crystal, space group, system, method, remark, result, lab value
VAgSrTe3(100) surface, P21/m, 7.6-Å-thick slab, PBEsol+DMFT, -, largest local d moment surviving at long times in the paramagnet 2.445 Bohr magnetons; maximum instantaneous local moment of a d shell 2.775 Bohr magnetons, -
Ba2In2O5, Ima2, "Pb substituting for In (6-fold site), 1 in 8", optPBE-vdW, doubtful, total spin moment per cell 0.098 Bohr magnetons; highest spin moment of any atom 0.024 Bohr magnetons, -
AlIn4PSb4, Imm2, -, r²SCAN+SOC, doubtful: the gap is so narrow that the bands may be crossed or inverted, calculated lowest direct band-gap energy E_dir 0.105 eV, -
AgP2BiS6, P-1, "Ti-for-Bi substitution (Ti_Bi), 1/4 substitution", PBEsol, doubtful, calculated largest Eg near the Fermi energy 0.673 eV, "undoped AgP2BiS6 (P-1): band gap = 1.7 eV (powder, 295 K, diffuse reflectance)"